1. Cd₂SSe(11-20) slab (No. 166), 4.0 Å thin film: PBEsol theoretical E_g^dir 1.073 eV
2. Si₂CGe (No. 160), P_C defect, 1 out of 7: PBE (remark: doubtful) unit cell dimension c 17.81 Å, change in cell volume per atom 7.085 %
3. TaNbAl₆ (No. 12): LDA (remark: doubtful: it includes the strain energy of another functional's geometry) E_form -0.38 eV per atom
4. Ti2Ga (P63/mmc): PBEsol E_form -0.45 eV per atom; vs experiment: formation enthalpy = -117 kJ/mol (powder, 298 K, direct synthesis calorimetry)
5. HfSSe (No. 156), two-dimensional (2D) nanosheet, 2 monolayers: HSE06@PBE CBM depth below vacuum 4.67 eV
6. high-temperature clinoenstatite (magnesium metasilicate), (001) face, 9.9 Å thin film: PBE E_vac − E_VBM 6.16 eV
7. InAlN₂(11-20) slab (No. 156), 8.3 Å thin film: PBEsol E_vac − E_VBM 5.36 eV
8. HfZr₂MoC₄ (No. 8): PET-OMAD-S (machine-learned potential) mean atomic volume 11.8 Å³ per atom
9. AlH₃ (aluminum trihydride) (No. 58), (010) face, 7.3 Å thin film: PBEsol (remark: doubtful: the cells may differ in a second way, such as a distortion that only some of them made, so their differences needn't come from the stated change) CBM depth below vacuum 4.45 eV
10. GaAl₂N₃ (No. 36), C_N defect (next to 2 Al and 2 Ga), 1 out of 18: LDA M_tot per cell 1 μ_B, largest atomic spin magnetic moment 0.485 μ_B
11. Hf₂SnSiO₈ (No. 6): PBEsol mean atomic volume 11.2 Å³ per atom
12. MoPt₂Si₃ (No. 26), Al_Si defect (next to 2 Mo, 4 Pt and 2 Si), 1 out of 12: MACE-MPA-0 (machine-learned potential) energy of substitution -0.22 eV
13. In₂GaSb₃(11-20) slab (No. 156), 6.8 Å thin film: LDA E_vac − E_VBM 4.70 eV
14. Ge₂Sb₂S₅ (No. 164), two-dimensional (2D) nanosheet, 2 monolayers: HSE06@PBE CBM depth below vacuum 4.79 eV
15. In₂AlSb₂As(11-20) slab (No. 156), 4.4 Å thin film: PBE (remark: doubtful: it includes the strain energy of another functional's geometry) surface energy σ 0.33 J m-2
16. HfZr₂N₃ (No. 164): PBE bulk modulus B_0 253 GPa